GeBiSbS₄ [I-4m2] by PBEsol → energy of formation -0.2 eV/atom
Pt₃NiSi₄ [Pm], (001)-plane biaxial strain: +2%, cell clamped out of plane by PBEsol → calculated band gap 0.0 eV
TiSi5C6 [P3m1] by rev-vdW-DF2 (remark: doubtful: it includes the strain energy of another functional's geometry) → energy of formation -0.2 eV/atom
manganese(II) telluride [P6₃/mmc], P = 6 GPa by PBEsol → volume 19 Å³/atom; vs expt.: MnTe (P63/mmc) at ambient pressure: volume 25.08 Å³/atom (diffraction)
ScCu3Ga2O6 [C2/m] by r2SCAN → mean electron mass 0.59 m_e
MnRu₃ [P4/mmm] by PET-OMat-S (machine-learned potential) → bulk modulus 121 GPa
La₃AlB [Pm-3m] by PET-OMat-S (machine-learned potential) → lowest optical phonon at the zone centre (negative if imaginary) -46.17 cm⁻¹
Li₃SbTe₄ [Pm-3m] by PBEsol → energy of formation -0.3 eV/atom
Ga6PSb5 [Cm] by r2SCAN → mean distance from the P site to its 4 nearest neighbours 2.455 Å
Li₂Sr₆SbAsO₁₂ [R-3], -0.8% equibiaxial strain in (11-20) by PBEsol → energy relative to the unstrained cell 1.111 meV/atom, mean in-plane stress, positive in tension -1.630 GPa
CrVSe₄ [Imma] by MACE-MPA-0 (machine-learned potential) → energy of formation -0.5 eV/atom
Mg₃Au [P6₃/mmc], -1.6% equibiaxial strain in (0001) by r²SCAN+D3(BJ) → density of states within about 0.2 eV of the Fermi level 0.277 states/eV per atom